First-principles data

Crystal, Space group, System, Functional, Volume [Å^3/atom], measured
MnP-type palladium monosilicide, "Pnma, orthorhombic", -, MACE-MPA-0 (machine-learned potential), 14.7, volume 14.65 Å³/atom (diffraction)
Nb3VO8, Cmmm, -1.2% uniaxial strain along [001], GGA-PBEsol, 11.2, -
MgGeN2 (magnesium germanium nitride), "P3m1, trigonal", biaxially strained by -0.5% in the (0001) plane, PET-MAD-S 1.6 (machine-learned potential), 11.9, -
ZnGeN2 (zinc germanium nitride), "P21/c, monoclinic", -, DFT-LDA, 11.6, ZnGeN2 (Pna21): volume 11.40 Å³/atom (diffraction)
zinc-blende InSb, F-43m, -, SCAN, 34.3, volume 33.98 Å³/atom (diffraction)
SnSi3O8, Cmmm, -2.4% uniaxial strain along [001], DFT-LDA, 8.6, -
Ti3V3C2N4, "C2/m, monoclinic", biaxially strained by -2.4% in the (001) plane, GFN1-xTB (tight binding), 8.4, -
Ga3BAs3Sb, "Cm, monoclinic", -, r²SCAN, 21.8, -
delta′-dititanium nitride, "I41/amd, tetragonal", biaxially strained by -1.5% in the (100) plane, PET-OMat-S (machine-learned potential), 12.5, unstrained Ti2N (I41/amd): volume 12.58 Å³/atom (diffraction)
PtCuAl, "F-43m, cubic", -, GGA-PBEsol, 15.3, -
Hf3VCN3, "Amm2, orthorhombic", -, GGA-PBE, 11.4, -
β-Zn2P2O7, C2/m, at 3 GPa, SevenNet-l3i5 (machine-learned potential), 10.9, "Zn2P2O7 (C2/c) at ambient pressure: volume 11.02 Å³/atom (350 K, diffraction)"
RuPdNi2Ge4, "Pm, monoclinic", biaxially strained by +1% in the (001) plane, r²SCAN, 14.6, -
ZnGeSe2, "R-3m, rhombohedral", -, DFT-LDA, 19.4, -
PtPdGeSi, "Pm, monoclinic", -, GGA-PBEsol, 15.4, -
Nb2CSi, "R-3m, rhombohedral", -, r²SCAN, 14.2, -